Computed values

At the PBEsol level, InN (F-43m) (-1.6% biaxial strain in the (001) plane) (remark: without LO-TO splitting) shows a top zone-centre optical mode of 476 cm⁻¹. In the lab, InN (F-43m) shows a highest zone-centre phonon of 457 cm⁻¹ (film, Raman scattering).
At the MACE-MPA-0 (machine-learned potential) level, InGaPAs (R3m, no. 160) (+1.5% equibiaxial strain in (0001)) (remark: without LO-TO splitting) shows a top zone-centre optical mode of 322 cm⁻¹.
According to PBE+D3, aluminum antimonide (F4̄3m, no. 216) (remark: without LO-TO splitting) has a top zone-centre optical mode of 310 cm⁻¹. Experiment gives it a highest zone-centre phonon of 319 cm⁻¹ (infrared reststrahlen reflectivity).
At the PET-OMAD-S (machine-learned potential) level, a two-dimensional structure of SnBiSbTe₄ (+1.5% in-plane biaxial strain) (remark: without LO-TO splitting) shows a top zone-centre optical mode of 154 cm⁻¹.
At the PET-OMat-S (machine-learned potential) level, Na₆CTe (R3̄m, no. 166) (remark: without LO-TO splitting) shows a top zone-centre optical mode of 438 cm⁻¹.
At the PET-MAD-S 1.6 (machine-learned potential) level, Sc₃In₂AlN₆ (P3m1, no. 156) (remark: without LO-TO splitting) shows a top zone-centre optical mode of 732 cm⁻¹.
According to PBEsol, Ni4TiPbO8 (F-43m) (on the lattice of Ni4TiGeO8) (remark: without LO-TO splitting) has a top zone-centre optical mode of 706 cm⁻¹.
According to PBEsol, ScInN2 (C2/m) (remark: without LO-TO splitting) has a top zone-centre optical mode of 593 cm⁻¹.